When NaLiNb2Br12 [Pc] is calculated with PBE+D3(BJ), the bulk modulus is 13 GPa. We ran GGA-PBEsol on a (110) slab of NiSiTa [F-43m] (6.0 Å thin film) and found that its work function is 4.76 eV. When a neutral Va_Sb center in O13Pb4Sb2Ti2 [Imm2] (42-atom supercell) is calculated with AM05 (remark: doubtful: the moment doesn't fit the electron count, so bands are partly filled on this k-mesh), the net spin moment of the cell is 1.863 μB and the largest spin moment on one atom is 0.415 μB. We ran LDA on a (100) slab of GeN2OSi [P21] (19.2 Å thin film) (remark: doubtful: it includes the strain energy of another functional's geometry) and found that its surface energy is 1.85 J/m2. When a Li_Cu center (site 2 of 3) in Al8Cu3Ru [C222] (on 1 of 9 sublattice sites) is calculated with LDA, the substitution energy is 0.42 eV. We ran GGA-PBE on a sheet of WSSe [P-3m1] (4 layers) and found that its electron affinity is 3.50 eV. We ran HSE06@PBE on a (100) slab of H4K2Pt [I4/mmm] (11.3 Å thin film) and found that its computed band gap is 3.74 eV. When I substituting for Te in C2As2Te [P-3m1] (1 in 7) is calculated with PBE+D3(BJ) (remark: doubtful), the substitution energy is 0.56 eV. We ran r²SCAN on C2ScTi [R-3m] (remark: doubtful: it includes the strain energy of another functional's geometry) and found that its formation energy is -0.69 eV/atom. We ran GGA-PBE on a (110) slab of zinc blende CdTe [F-43m] (9.4 Å thin film) and found that its mean distance to the nearest neighbour is 2.813 Å, its distance between the film's outermost nuclei is 7.485 Å and its shortest distance between two atoms is 2.807 Å. We ran SCAN on a neutral Sb_Bi center (next to 3 Se and 3 Te) in a sheet of BiSbSeTe2 (20-atom supercell) (remark: doubtful) and found that its ionization potential is 5.92 eV. When a neutral Si_Sn center (site 2 of 5) in SiSn5 [P-3m1] (in the tin-rich limit, using a cell of 36 atoms) is calculated with LDA (remark: doubtful: it includes the strain energy of another functional's geometry), the formation energy is -0.13 eV. When a (110) slab of AlCuNi [I4mm] (12.3 Å thin film) is calculated with GGA-PBE (remark: doubtful: it includes the strain energy of another functional's geometry), the surface energy is 1.35 J/m2. We ran PBE0@PBE on a two-dimensional crystal of HSi3 and found that its computed band gap is 2.35 eV. We ran SevenNet-0 (machine-learned potential) on AgGaO2 [P3m1] and found that its elastic constant C44 is 10.85 GPa, its Poisson's ratio (Hill average) is 0.426, its longitudinal speed of sound in a polycrystal is 4.287 km/s, its transverse speed of sound in a polycrystal is 1.537 km/s and its elastic Debye temperature is 214.6 K. When NbWSSe3 [P3m1] is calculated with PBE+D3(BJ), the lattice constant a is 3.311 Å and the lattice constant c is 12.53 Å. When a neutral Ni vacancy in PtNi2 [Immm] (27-atom cell, Pt-rich) is calculated with PET-OMat-S (machine-learned potential), the formation energy is 1.23 eV. We ran GGA-PBEsol on a (10-10) slab of lonsdaleite (C) [P63/mmc] (d_slab = 6.5 Å, hydrogen termination) and found that its distance between the film's outermost nuclei other than H is 5.006 Å and its shortest distance between two atoms other than H is 1.525 Å. When Cd2MgTe3 [Cm] is calculated with mBJ, the computed band gap is 2.30 eV. We ran GGA-PBEsol on LaRu2Si2 [I4/mmm] and found that its lattice constant a is 4.198 Å and its lattice constant c is 9.847 Å. Experiment gives it a = 4.22, c = 9.951 Å (diffraction). When C4Si3Sn [P-43m] is calculated with r²SCAN, the hole mass (harmonic mean over directions) is 0.601 m_e, the highest zone-centre vibration of the computed cell is 806.5 cm⁻¹ and the energy of mixing from SiC and SnC in the F-43m structure is 103.9 meV/atom. When a Cd_In center in AlIn2N4Sc [P-42m] (25% Cd-doped) is calculated with HSE06, the computed widest gap near the Fermi level is 1.276 eV, the computed gap between filled and empty levels is 0.000 eV, the net spin moment of the cell is 1 μB and the largest spin moment on one atom is 0.200 μB. When a neutral Te_Nb center in NbTe4W [P-6m2] (pure-element reservoirs, 24-atom supercell) is calculated with rev-vdW-DF2, the formation energy is 2.89 eV. When a (001) slab of GeO2 [I41/amd] (6.8 Å thin film) is calculated with GGA-PBE, the work function is 6.90 eV. In experiments on GeO2 (rutile, P42/mnm), the work function is 5.5 eV.